Computed values

Formula  Space group  System  Method  Result  experiment
Sc₂Si₂O₇  P2₁/m, no. 11  -  r2SCAN  density 3.477 g/cm3; average nearest-neighbour interatomic distance 1.691 angstrom; cell length a 4.916 angstrom; unit cell dimension b 7.575 angstrom; c-axis length 7.050 angstrom; conventional unit cell angle β 110.1 deg  Sc2Si2O7 (C2/m): density = 3.39 g/cm³
HfReSe₄  P2/m, no. 10  -  PBE+D3(BJ)  density 9.026 g/cm3; average nearest-neighbour interatomic distance 2.569 angstrom; cell length a 5.941 angstrom; unit cell dimension b 3.457 angstrom; c-axis length 6.096 angstrom; conventional unit cell angle β 90.50 deg  -
Pd₃Co₃Sn₂  R3̄m, no. 166  -  PBE  density 10.09 g/cm3; average nearest-neighbour interatomic distance 2.605 angstrom; cell length a 4.374 angstrom; c-axis length 21.87 angstrom; average distance from the Co site to the atoms in its nearest-neighbour shell 2.796 angstrom  -
PbV₂P₄O₁₄  P1̄, no. 2  -  PBE  density 4.027 g/cm3; average nearest-neighbour interatomic distance 1.624 angstrom; cell length a 4.877 angstrom; unit cell dimension b 7.163 angstrom; c-axis length 8.059 angstrom; average nearest-neighbor distance at the 6-coordinate Pb site 2.666 angstrom  a = 4.804, b = 7.113, c = 7.898 Å (single crystal, single-crystal X-ray diffraction, on the paper's own axes)
Ga₄AlAs₅  I4̄, no. 82  -  PBEsol  density 4.969 g/cm3; average nearest-neighbour interatomic distance 2.453 angstrom; cell length a 8.959 angstrom; c-axis length 5.666 angstrom; average nearest-neighbor distance at the 4-coordinate As site 2.454 angstrom  -
As₄S₃Te₃  R3m, no. 160  -  PBE+D3(BJ)  density 5.579 g/cm3; average nearest-neighbour interatomic distance 2.691 angstrom; cell length a 3.821 angstrom; c-axis length 54.98 angstrom; average nearest-neighbor distance at the 6-coordinate As site 2.710 angstrom  -
PdPt2Ni9  P4/mmm  -  PBE  density 11.65 g/cm3; average nearest-neighbour interatomic distance 2.579 angstrom; cell length a 3.651 angstrom; c-axis length 10.96 angstrom; average nearest-neighbor distance at the 12-coordinate Pd site 2.583 angstrom  -
SnPbO₃  Pm3̄m, no. 221  -  PBEsol  density 8.255 g/cm3; average nearest-neighbour interatomic distance 2.285 angstrom; cell length a 4.221 angstrom; average nearest-neighbor distance at the 12-coordinate Sn site 2.985 angstrom  SnPbO3 (phase not stated): density = 8.1 g/cm³
LaCuPb  P6₃/mmc, no. 194  -  PBEsol  density 9.142 g/cm3; average nearest-neighbour interatomic distance 2.894 angstrom; cell length a 4.624 angstrom; c-axis length 8.035 angstrom; average nearest-neighbor distance at the 3-coordinate Pb site 2.670 angstrom  -
Ga₂AlSbN₂As₂  P3m1, no. 156  -  PBE  density 5.427 g/cm3; average nearest-neighbour interatomic distance 2.112 angstrom; cell length a 3.333 angstrom; c-axis length 14.82 angstrom; average distance from the Sb site to the atoms in its nearest-neighbour shell 2.277 angstrom  -
Zr₃CN₂  C2/m, no. 12  C2/m configuration, 56% heteroatomic pairs  r2SCAN  density 6.999 g/cm3; average nearest-neighbour interatomic distance 2.301 angstrom; cell length a 10.36 angstrom; unit cell dimension b 4.626 angstrom; c-axis length 6.551 angstrom; conventional unit cell angle β 108.4 deg  -
HfZr₂NbO₈  I4̄2m, no. 121  -  PBEsol  density 7.393 g/cm3; average nearest-neighbour interatomic distance 2.040 angstrom; cell length a 5.048 angstrom; c-axis length 10.26 angstrom; average nearest-neighbor distance at the 4-coordinate Nb site 1.983 angstrom  -